First-principles data

- ScHf4CoPd14 (space group P4/m): GGA-PBEsol (remark: the magnetic order is undecided) maximum atomic magnetic moment μ_max 0.71 Bohr magnetons, magnetization 0.02 T, abs(P(E_F)) 61 %, E(lowest non-FM order) − E(FM) 0.0 meV per magnetic atom
- SnVO2 (space group P21/c): r2SCAN+U+rVV10 (remark: the magnetic order is undecided) maximum atomic magnetic moment μ_max 1.48 Bohr magnetons, magnetization 0.00 T, abs(P(E_F)) 0.00 %, E(lowest non-FM order) − E(FM) 0.0 meV per magnetic atom
- U4Co4GaAl (space group P4/m): r2SCAN meta-GGA maximum atomic magnetic moment μ_max 1.61 Bohr magnetons
- Y2NbS5 (space group R-3m): r2SCAN+rVV10 (remark: the magnetic order is undecided) maximum atomic magnetic moment μ_max 0.70 Bohr magnetons, magnetization 0.06 T, abs(P(E_F)) 100 %, E(lowest non-FM order) − E(FM) 0.0 meV per magnetic atom
- HgMnTe (space group P4/nmm): r2SCAN+rVV10 maximum atomic magnetic moment μ_max 4.15 Bohr magnetons, magnetization 0.00 T, E(lowest non-FM order) − E(FM) -370 meV per magnetic atom
- Mn4AlSi3 (space group Cmcm): r2SCAN meta-GGA maximum atomic magnetic moment μ_max 3.02 Bohr magnetons, magnetization 0.00 T, abs(P(E_F)) 0.00 %, E(lowest non-FM order) − E(FM) -37.1 meV per magnetic atom
- NdMn3V4O12 (space group Im-3): r2SCAN+U (remark: 4f moments left out) maximum atomic magnetic moment μ_max 3.65 Bohr magnetons, magnetization 1.12 T, E(lowest non-FM order) − E(FM) 21 meV per magnetic atom
- Ti5Fe2SiC5 (space group P4/mmm): r2SCAN meta-GGA maximum atomic magnetic moment μ_max 2.05 Bohr magnetons, magnetization 0.00 T, abs(P(E_F)) 0.00 %, E(lowest non-FM order) − E(FM) -109 meV per magnetic atom
- Cu2TiO4 (space group P2/m): r2SCAN meta-GGA maximum atomic magnetic moment μ_max 0.61 Bohr magnetons, magnetization 0.00 T, E(lowest non-FM order) − E(FM) -26.1 meV per magnetic atom
- TaCo2As3 (space group P-6m2): r2SCAN+rVV10 maximum atomic magnetic moment μ_max 0.93 Bohr magnetons, magnetization 0.00 T, abs(P(E_F)) 0.00 %, E(lowest non-FM order) − E(FM) -15 meV per magnetic atom
- CuZn2O3 (space group Imm2): r2SCAN meta-GGA maximum atomic magnetic moment μ_max 0.64 Bohr magnetons, magnetization 0.00 T, E(lowest non-FM order) − E(FM) -18 meV per magnetic atom
- VSbF8 (space group P-1): r2SCAN+rVV10 maximum atomic magnetic moment μ_max 0.74 Bohr magnetons, magnetization 0.00 T, E(lowest non-FM order) − E(FM) -7 meV per magnetic atom
- Bi2NiS4 (space group R-3m): r2SCAN+rVV10 maximum atomic magnetic moment μ_max 1.42 Bohr magnetons, magnetization 0.00 T, E(lowest non-FM order) − E(FM) -1.1 meV per magnetic atom
- CoF2 (space group P-31m): r2SCAN+U maximum atomic magnetic moment μ_max 2.66 Bohr magnetons, magnetization 0.34 T, E(lowest non-FM order) − E(FM) -17 meV per magnetic atom; vs experiment: CoF2 (rutile, P42/mnm): ordered moment = 2.57 μB (powder, for Co, neutron diffraction)
- Nb2OTe2 (space group P21/m): r2SCAN+rVV10 (remark: the magnetic order is undecided) maximum atomic magnetic moment μ_max 0.13 Bohr magnetons, magnetization 0.01 T, abs(P(E_F)) 15 %
- TiIrSiO6 (space group P42nm): r2SCAN+U maximum atomic magnetic moment μ_max 0.43 Bohr magnetons, magnetization 0.00 T, E(lowest non-FM order) − E(FM) -5 meV per magnetic atom
- Sc4Co2Pd5Sn4 (space group P-42m): r2SCAN meta-GGA maximum atomic magnetic moment μ_max 1.76 Bohr magnetons, magnetization 0.00 T, abs(P(E_F)) 0.00 %, E(lowest non-FM order) − E(FM) -5 meV per magnetic atom
- Ag2CoGe2Te5 (space group Pca21): r2SCAN+rVV10 (remark: the magnetic order is undecided) maximum atomic magnetic moment μ_max 1.19 Bohr magnetons, magnetization 0.05 T, abs(P(E_F)) 48 %, E(lowest non-FM order) − E(FM) 0.0 meV per magnetic atom
- CoNi (space group P-6m2): r2SCAN meta-GGA maximum atomic magnetic moment μ_max 1.98 Bohr magnetons, magnetization 1.41 T, abs(P(E_F)) 71 %, E(lowest non-FM order) − E(FM) 110 meV per magnetic atom; vs experiment: Co0.5Ni0.5 (alloy, fcc, Fm-3m): saturation moment per atom = 1.173 μB (298 K); CoNi (alloy, Fm-3m): ordered moment = 1.8 μB (for Co, neutron diffuse scattering)
- Fe12Si2O21(OH)2 (space group C2): r2SCAN+U+rVV10 maximum atomic magnetic moment μ_max 3.95 Bohr magnetons, magnetization 0.00 T, E(lowest non-FM order) − E(FM) -223 meV per magnetic atom
- IrMoO5 (space group P-1): r2SCAN+rVV10 (remark: the magnetic order is undecided) maximum atomic magnetic moment μ_max 0.16 Bohr magnetons, magnetization 0.01 T, abs(P(E_F)) 22 %, E(lowest non-FM order) − E(FM) 3 meV per magnetic atom
- Co2Rh4Be2Al3 (space group I4/mmm): r2SCAN meta-GGA (remark: the magnetic order is undecided) maximum atomic magnetic moment μ_max 1.96 Bohr magnetons, magnetization 0.33 T, abs(P(E_F)) 42 %, E(lowest non-FM order) − E(FM) 2 meV per magnetic atom
- Bi2CuInO6 (space group P1): r2SCAN+rVV10 maximum atomic magnetic moment μ_max 0.62 Bohr magnetons, magnetization 0.00 T, E(lowest non-FM order) − E(FM) -6.1 meV per magnetic atom
- FeNbO2F4 (space group P21/c): r2SCAN+U+rVV10 maximum atomic magnetic moment μ_max 4.05 Bohr magnetons, magnetization 0.00 T, E(lowest non-FM order) − E(FM) -54 meV per magnetic atom